## hexagonal TiRuAs in P-62m
TPSS results
density of states within about 0.2 eV of the Fermi level: 0.753 states/eV per atom

## rhombohedral Sn2S3 in R-3m
SCAN+rVV10 results
calculated band gap: 0.00 eV
measured: Sn2S3 (Pnma): band gap = 1.14 eV (powder, optical measurement)

## Zr4PdAu in Cmmm
HSE06 hybrid DFT results
remark: without LO-TO splitting
top optical phonon: 231 cm⁻¹

## Ca2LaLu in P4mm
WC results
energy of formation: 0.07 eV per atom